Computed values

We ran HSE06+D3(BJ) on W2Re2S7Se (space group P3m1, No. 156) and found that its heat of formation is -0.67 eV atom⁻¹.
We ran LDA on Al8PAs6Sb (space group R3m, No. 160) and found that its hole effective mass (harmonic mean over directions) is 0.295 mₑ.
We ran HISS on SnSb4Se7 (space group P-3m1, No. 164) and found that its calculated minimum direct band gap is 0.407 eV.
We ran HSE06 on SrYCuSe3 (space group Cmcm) and found that its mass density is 5.373 g/cm³, its mean nearest-neighbour (NN) spacing is 2.643 Å, its lattice constant a is 4.094 Å, its cell length b is 13.57 Å, its lattice constant c is 10.62 Å and its average Sr-site bond length (6 nearest neighbors) is 3.167 Å.
When MgAuPd2 (space group P4/mmm) is calculated with EAM (force field), the lowest Γ-point phonon frequency excluding acoustic modes (imaginary reported as negative) is 99.41 cm⁻¹.
When strontium orthogermanate (Sr2GeO4) (space group I4/mmm, No. 139) ((001) biaxial strain, ε = +1%) is calculated with rigid-ion Morse (force field), the mean atomic volume is 13.3 Å^3/atom.
When Mn3FeNi2 (space group P4/mmm, No. 123) ((110) biaxial strain, ε = +1.5%) is calculated with SevenNet-l3i5 (machine-learned potential), the lowest Γ-point phonon frequency excluding acoustic modes (imaginary reported as negative) is 125.2 cm⁻¹.
We ran PBEsol on Zr2Ta2Au (space group I4/mmm, No. 139) and found that its mean atomic volume is 19.1 Å^3/atom.
When B3 burnt lime is calculated with r2SCAN (remark: doubtful: two programs disagree under PBEsol), the calculated minimum direct band gap is 4.302 eV. As measured, CaO (Fm-3m) has a smallest direct gap of 7.08 eV (assigned to Γ though others put the least direct gap at X, at an unstated temperature).
We ran LDA (VWN) on platinum (Pt) (space group R-3m, No. 166) and found that its DOS near E_F (about ±0.2 eV) is 1.851 states/eV per atom and its average band velocity magnitude at E_F is 3.526 10⁵ m/s.
We ran LDA on MnCo4Ga3 (space group R-3m, No. 166) and found that its DOS near E_F (about ±0.2 eV) is 0.549 states/eV per atom, its spin polarization around the Fermi energy is 46.45 % and its maximum site-projected spin moment is 2.887 μ_B.
We ran r2SCAN on Sr2PdCuN (space group P4/mmm, No. 123) and found that its heat of formation is -0.50 eV atom⁻¹.
When CsAuCdSe2 (space group Cmme, No. 67) ((001) biaxial strain, ε = +0.75%) is calculated with PBEsol, the calculated minimum direct band gap is 2.064 eV.
When Na3HgF6 (space group R3, No. 146) (P = 16 GPa) is calculated with optPBE-vdW (remark: doubtful: the average over energy may be far from the value at the Fermi level itself, and can even change the other way), the DOS near E_F (about ±0.2 eV) is 0.921 states/eV per atom.
When ordered Mg0.25Zn1.75Si (space group P-43m, No. 215) is calculated with HSE06, the mean atomic volume is 17.6 Å^3/atom.
When ordered Cd0.25Zn0.75Te (space group Pmm2, No. 25) is calculated with LDA, the highest Γ-point phonon frequency of the simulation cell is 194.4 cm⁻¹.
When Na2ThAs2 (space group P-3m1, No. 164) is calculated with r2SCAN, the CBM effective mass is 0.63 mₑ.
When Y2Ru2Ga (space group Immm, No. 71) is calculated with HSE06, the mean atomic volume is 19.9 Å^3/atom.
When AgTaSe3 (space group Cmcm, No. 63) is calculated with PBEsol, the heat of formation is -0.54 eV atom⁻¹.
We ran r2SCAN on MnPbO3 (space group R-3, No. 148) and found that its maximum site-projected spin moment is 2.593 μ_B.
We ran TPSS on AgBGeO4 (space group I-4, No. 82) and found that its heat of formation is -1.54 eV atom⁻¹.
We ran PBEsol on Co2AlGe2 (space group P-3m1, No. 164) and found that its resistivity–mean free path product in the basal plane is 13.65 10⁻¹⁶ Ω m², its bulk resistivity × MFP, c direction is 21.38 10⁻¹⁶ Ω m², its ν_H is 0.297, its longitudinal sound speed in the polycrystalline material is 5.905 km/s, its shear sound speed (polycrystalline) is 3.171 km/s and its elastic-constant Debye temperature T_D is 445.9 K.
We ran PET-OMat-S (machine-learned potential) on Mg2Cd2Zn2Te5Se (space group Pm, No. 6) and found that its mean atomic volume is 32.2 Å^3/atom.
When MoN2 (space group P-6m2) is calculated with HSE06, the mean atomic volume is 9.2 Å^3/atom.